Computed values

compound; space group; case; expt.; method; volume [Å3/atom]
ordered Hg0.25Zn0.75Se0.5Te0.5; R3m; under uniaxial strain of +2% in the [1-100] direction; -; HSE; 27.8
ZrPtS3Te; P3m1; -; -; LDA; 21.3
K2S2O5; P2_1/m; biaxial ε∥ = -2.25%, (001) plane; unstrained K2S2O5 (P21/m): volume = 17.50 Å³/atom (diffraction); SOGGA; 17.3
CdPbSSe; R3m; -; -; GGA-PBEsol; 30.7
magnesium lead iodide MgPb2I6; C2/m; under uniaxial strain of +1.5% in the [010] direction; -; optB88-vdW; 41.5
Ti2TaMoNb2C6; C2; biaxial ε∥ = -1.5%, (001) plane; -; r²SCAN; 10.5
ordered Mg0.25Cd0.25Hg0.25Zn0.25Se; Pm; -; -; MACE-MPA-0 (machine-learned potential); 27.9
β-BeO; -; -; volume = 6.97 Å³/atom (diffraction); PET-OMat-S+D3(BJ) (machine-learned potential); 7.2
ordered Cd0.25Zn0.25Hg0.5S0.25Te0.75; Amm2; biaxial ε∥ = -1.6%, (001) plane; -; GGA-PBEsol; 29.9
Cu3PSe4; I-42m; -; Cu3PSe4 (Pmn21): volume = 20.39 Å³/atom (diffraction); r²SCAN; 20.4
ordered BaSe0.25Te0.75; Cmmm; -; -; r²SCAN; 42.2
B4AlN2As3; R3m; -; -; r²SCAN; 11.7
C15 NbCr2; -; -; volume = 14.13 Å³/atom (diffraction); SG4; 13.5
vanadium titanium silicide VTiSi; I4/mmm; -; -; HSE; 14.1
ZnCd4SSe4; Imm2; -; -; Stillinger-Weber (force field); 26.0
titanium indium nitride Ti6In2N; P-3m1; -; -; r²SCAN; 16.2
Y3PdAg2; P4/mmm; -; -; rev-vdW-DF2; 22.6
magnesium mercury oxide Mg2HgO3; P4_2/mmc; -; -; r²SCAN; 16.9
yttrium indium sulfide Y2In2S; R-3m; -; -; r²SCAN; 26.6
Sr3BaS4; P4/mmm; -; -; r²SCAN; 29.1
PdPb2 intermetallic; I4/mcm; -; volume = 22.95 Å³/atom (diffraction); HSE; 23.5
Cs5AuO2Se; P4/mmm; -; -; GGA-PBEsol; 36.3
Ta2W2CN3; Pmm2; -; -; r²SCAN; 10.5
ordered In0.75Al0.25P0.75As0.25; Amm2; biaxial ε∥ = -2.4%, (010) plane; -; SCAN+rVV10; 23.9